Calculated properties

Li2SiF6 (P-31m) by DFT (r2SCAN) → volume per atom 9 A^3/atom
ZrSnO4 (Cmmm), 1 + 1 superlattice by PET-MAD-S 1.6 (machine-learned potential) → volume per atom 13 A^3/atom
SrMn2Sb2 (I4/mmm), at 0.5 GPa by r2SCAN+rVV10 → computed lowest direct bandgap 0.823 eV
Ba4RhAsCl2 (P2/m) by DFT (r2SCAN) → electron effective mass 0.53 m_0
W2SeS2Te (Cm) by hybrid DFT (HSE06) → computed VBM–CBM gap 0.8 eV
LuGeNO2 (Imma) by BEEF-vdW → heat of formation -1.7 eV/atom
Ca6SnSe2S6 (Fm-3m) by HISS+SOC → incompressibility 52 GPa
CaNi2AgZn2 (P-3m1) by DFT (r2SCAN) → unit cell dimension a 4.195 Å, lattice constant c 6.525 Å, theoretical density 6.615 g/cm³, average distance from each atom to its closest neighbor 2.587 Å
HgZn3S2Se2 (Pm), +3% uniaxial strain along [100] by DFT (r2SCAN) → min. optical phonon freq. at Γ (imag. as negative) 31.94 cm-1
spinel Mg2GeO4 by LDA (VWN) → computed lowest direct bandgap 3.298 eV; vs measured: Mg2GeO4 (spinel, Fd-3m): optical gap 5.1 eV (film, spectroscopic ellipsometry)
NbOClBr2 (C2), -0.8% uniaxial strain along [100] by r2SCAN+D3(BJ)-ATM → volume per atom 25 A^3/atom
calcite CaCO3, at 8 GPa by r2SCAN+rVV10 → computed lowest direct bandgap 5.920 eV
ScRhZn4 (F-43m), +2.4% uniaxial strain along [001], other dimensions held by sX-LDA → computed lowest direct bandgap 0.596 eV
half-Heusler TiPtSn by GAM → volume per atom 21 A^3/atom; vs measured: volume 19.48 Å³/atom (diffraction)
FeCdSn2SbAs3 (Cm) by HSEsol (remark: not the ground state) → computed VBM–CBM gap 0.0 eV
Ba2H3Br (P-3m1), +1.5% shear strain between [11-20] and [1-100] by DFT (r2SCAN) → average distance from each atom to its closest neighbor 2.767 Å, shortest Ba nearest-neighbour distance 2.589 Å, maximum first-shell bond length around barium 3.003 Å
CaPtGeSi2 (I4mm) by DFT-PBEsol → N(E) within ~0.2 eV of E_F 0.268 states/eV per atom, VRH shear modulus G 39.78 GPa, Young's modulus (Voigt–Reuss–Hill average) 105.9 GPa, elastic stiffness c11 146.6 GPa, elastic stiffness c12 73.15 GPa, elastic stiffness c13 82.99 GPa
Ag2Al2S3O (Pc) by DFT (LDA) → heat of formation -1.2 eV/atom
VNi (P2_1/m), -1.6% uniaxial strain along [010] by DFT-PBEsol (remark: without LO-TO splitting) → highest-frequency Γ mode without LO–TO splitting 318 cm-1
Ti4CoPd (Cmmm) by PET-OMat-S (machine-learned potential) → VRH shear modulus G 56.43 GPa, Young's modulus (Voigt–Reuss–Hill average) 148.7 GPa, Voigt-Reuss-Hill Poisson ratio ν_VRH 0.318, longitudinal wave velocity of the polycrystalline aggregate 5.711 km s⁻¹, S-wave velocity of the polycrystalline material 2.952 km s⁻¹, Debye temperature from elastic constants 396.8 K
NbCu2 (I4/mmm) by DFT-PBEsol → volume per atom 13 A^3/atom
GaAl4As4Sb (Imm2) by optB88-vdW → computed VBM–CBM gap 1.1 eV
anti-rutile Ti2N, -2% biaxial strain in the (110) plane by MACE-MPA-0 (machine-learned potential) → min. optical phonon freq. at Γ (imag. as negative) 86.43 cm-1
SrCuSi (P63/mmc) by PET-MAD-S 1.6 (machine-learned potential) → volume per atom 23 A^3/atom